r²SCAN run on La3Co (Pnma) finished: magnetic moment = 0.11 μB/atom
r2SCAN+rVV10 run on Cu2HgSiSe3S (Cm) finished: mass per unit volume = 6.08 g/cm3, energy relative to competing phases = 11 meV/atom, E_coh per atom = 3.50 eV per atom
HSEsol run on KMg15Zn15GaTe32 (P1) finished: ΔHf = -0.76 eV per atom
r²SCAN run on NbMoS4 (010) (Pmmn) finished: surface energy per unit area = 0.05 J/m2
HSE06 run on NaLaSb2O7 (Imma) finished: calculated direct band gap = 0.62 eV
r2SCAN+rVV10 run on NaIr4GaAl2Ge (P4/nmm) finished: rigidity modulus = 60 GPa, modulus of elasticity = 154 GPa
r2SCAN+U+rVV10 run on trirutile CuTa2O6 finished: magnetic moment = 0.00 μB/atom
HSE06 run on FeSi-type RuSi finished: calculated direct band gap = 0.83 eV [observed: band gap 0.26 eV (electrical transport)]
r²SCAN run on BaAg3ZnTa3O12 (R-3) finished: rigidity modulus = 76 GPa, modulus of elasticity = 200 GPa
r²SCAN run on BaMg2Si2 (112) (I4/mmm) finished: work function = 3.63 eV
r²SCAN run on MgC2 (P42/mnm) finished: rigidity modulus = 29 GPa, modulus of elasticity = 78 GPa
PBE0 run on GdY2Sc3O6(O2)3 (Cm) finished: V/N = 11.8 Å³ per atom